[PBEsol] pyrochlore Lu2Zr2O7 in Fd-3m (remark: without LO-TO splitting): top zone-centre optical mode = 774 cm^-1
[r2SCAN] LaDyFe2O6 in Pmc21 (remark: 4f levels left out): calculated Eg sampled on the k-grid (possibly larger than the full-zone gap, set to 0 when less than 0.1 eV) = 1.78 eV
[GFN1-xTB (tight binding)] In3P2As in I-4m2: elastic stiffness c44 = 26.13 GPa, Poisson's ratio (Hill) = 0.349, empirical Vickers hardness estimate = 3.150 GPa, polycrystalline longitudinal sound velocity = 4.279 km/s, transverse sound velocity vt of the polycrystalline aggregate = 2.058 km/s, Debye temperature from elastic constants = 229.5 K
[SevenNet-l3i5 (machine-learned potential)] Ag2YInS4 in I-4: bulk modulus B0 = 48 GPa
[GFN1-xTB (tight binding)] InGaN2 in P3m1, -1.5% [11-20] uniaxial strain: volume per atom = 14.9 Å³ per atom
[PBEsol] CoCuAl3 in I4mm, -2% biaxial strain in the (001) plane: electronic DOS in a window of about ±0.2 eV centered on the Fermi energy = 0.479 states/eV per atom, average in-plane normal stress (+ tensile, − compressive) = -2.517 GPa
[HSE06@PBE] LaTe2I2, nanosheet: E_vac − E_CBM = 4.32 eV
[LDA] CsKClI in R3m: calculated lowest direct band-gap energy E_dir = 3.703 eV
[PBEsol] Cu3Zn2O5 in R-3m: volume per atom = 9.4 Å³ per atom
[LDA] In5Ga3O12 in P1: calculated band gap Eg = 0.93 eV
[Stillinger-Weber (force field)] CdHgZn2S4 in P3m1, (0001) in-plane biaxial strain of +2%, no out-of-plane cell relaxation: strain energy = 10.48 meV/atom, average in-plane normal stress (+ tensile, − compressive) = 3.642 GPa
[PBE] Al2PbSnO6 in Pmm2 (remark: doubtful): electronic DOS in a window of about ±0.2 eV centered on the Fermi energy = 0.310 states/eV per atom
[PBE] WReSSe3 in P3m1: electronic DOS in a window of about ±0.2 eV centered on the Fermi energy = 0.454 states/eV per atom
[revTPSS] calcium difluoride (CaF2) in Fm-3m: calculated band gap Eg = 7.53 eV; vs expt.: band gap 12.0 eV
[WC] Sr2TiTaO6 in P4/mmm: volume per atom = 12.4 Å³ per atom
[PBEsol] YScAl2N4 in C2/m: formation enthalpy = -1.53 eV per atom
[PBE] IrCo2 in P-3m1 (remark: not the ground state): electronic DOS in a window of about ±0.2 eV centered on the Fermi energy = 1.290 states/eV per atom, mean magnitude of the group velocity on the Fermi surface = 3.209 10⁵ m/s, spin polarisation near the Fermi level = -17.76 %, max. atomic spin moment ms = 1.689 μB
[r2SCAN] SiGe in P3m1: elastic stiffness c33 = 196.0 GPa, elastic stiffness c44 = 53.71 GPa, Poisson's ratio (Hill) = 0.204, empirical Vickers hardness estimate = 9.423 GPa, polycrystalline longitudinal sound velocity = 6.540 km/s, transverse sound velocity vt of the polycrystalline aggregate = 3.989 km/s
[GW (G0W0@PBEsol)] Li2ZrTeO6 in R3: calculated lowest direct band-gap energy E_dir = 5.231 eV
[PBE+D3(BJ)] InB3N3P in Pmm2: volume per atom = 12.7 Å³ per atom
[PBE] WO3 in Im-3: volume per atom = 14.1 Å³ per atom; vs expt.: WO3 (P21/c): volume 13.22 Å³/atom (diffraction)
[PBEsol] Sr3HfTi2O9 in Cmmm, -2% equibiaxial strain in (001): cell length a = 5.484 Å, b-axis lattice constant = 16.46 Å, c-axis length = 4.028 Å, density = 6.223 g/cc, avg. NN distance rNN = 2.080 Å, minimum first-shell distance around O = 1.891 Å
[PBEsol] GaBAs2 in R3m, with the lattice vectors of GaBP2 (remark: doubtful): electronic DOS in a window of about ±0.2 eV centered on the Fermi energy = 0.048 states/eV per atom
[PBE] GeSiN2O in Cm, +3% uniaxial strain along [010]: electron effective mass = 0.45 mₑ
[MACE-MPA-0 (machine-learned potential)] Hf2CoNi3Si4 in C222, -2% [100] uniaxial strain: volume per atom = 13.5 Å³ per atom
[PET-OMAD-S (machine-learned potential)] CdGeNBi in P3m1, at 2 GPa: volume per atom = 22.1 Å³ per atom
[r2SCAN] NaSbO3 in P4/mbm: formation enthalpy = -1.78 eV per atom
[AM05] L21 MnNi2Si: electronic DOS in a window of about ±0.2 eV centered on the Fermi energy = 0.680 states/eV per atom, mean magnitude of the group velocity on the Fermi surface = 3.901 10⁵ m/s, spin polarisation near the Fermi level = -30.53 %, max. atomic spin moment ms = 3.200 μB
[LDA] Ge2BiGaSe5 in P3m1 (remark: without LO-TO splitting): top zone-centre optical mode = 212 cm^-1
[PBE] KLaHf2O6 in I-42m: volume per atom = 13.8 Å³ per atom
[PBE] SnSi4C5 in R3m, under 12 GPa: volume per atom = 11.0 Å³ per atom
[r2SCAN] NiPdSi2 in P21, +4.5% equibiaxial strain in (100): electronic DOS in a window of about ±0.2 eV centered on the Fermi energy = 0.220 states/eV per atom